First-principles data

[DFT-PBE] fluorite-type CoSi₂ [No. 225], (110) in-plane biaxial strain of -0.75%: average DOS within approximately ±0.2 eV of the Fermi level = 0.337 states/eV per atom, average electron speed at the Fermi level = 7.515 10⁵ m/s
[DFT (r2SCAN)] HgCdTe2 [R3m]: V/N = 35.4 Å^3/atom
[DFT (r2SCAN)] cubic CdGa₂S₄ [No. 227]: electron effective mass m* = 0.47 m_0 [measured: CdGa2S4 (I-4): electron mass = 0.21 m_e (single crystal, along c, 10 K, analysis of measured exciton spectra)]
[GLLB-SC] orthorhombic SnGeSeTe [No. 31], (010) in-plane biaxial strain of +3%: m_h* (harmonic average over directions) = 0.319 m_0
[DFT (r2SCAN)] orthorhombic CsGeI₂Br [No. 47], (001) in-plane biaxial strain of -1%: m_h* (harmonic average over directions) = 0.300 m_0, energy difference ΔE with respect to the unstrained lattice = 1.162 meV/atom, average in-plane normal stress (+ tensile, − compressive) = -0.457 GPa
[DFT (r2SCAN)] δ-NbN: V/N = 10.7 Å^3/atom [measured: volume = 10.50 Å³/atom (diffraction)]
[DFT-PBEsol] cubic perovskite CsCdF₃ [No. 221] (remark: without LO-TO splitting): highest Γ-point phonon frequency = 368 cm⁻¹
[DFT-PBEsol] NiHg4 [Im-3m], at 4.5 GPa (remark: doubtful): average DOS within approximately ±0.2 eV of the Fermi level = 0.275 states/eV per atom
[DFT-PBEsol] HfZr2TiO8 [Pm], -0.75% biaxial strain in the (100) plane: energy difference ΔE with respect to the unstrained lattice = 1.639 meV/atom, average in-plane normal stress (+ tensile, − compressive) = -2.788 GPa
[TPSS] cubic Pb₂FeBiO₆ [No. 225] (remark: not the ground state; doubtful: the k-mesh, or the interpolation on it, may be too coarse): net magnetic moment μ = 0.29 μB/atom
[PET-OMat-S (machine-learned potential)] trigonal Hf₄ZrNbN₆ [No. 156], (0001) in-plane biaxial strain of -3%: energy difference ΔE with respect to the unstrained lattice = 26.72 meV/atom, average in-plane normal stress (+ tensile, − compressive) = -12.84 GPa
[SevenNet-0 (machine-learned potential)] tetragonal Pb₂HfTiO₆ [No. 123], pressurized to 9 GPa: V/N = 12.9 Å^3/atom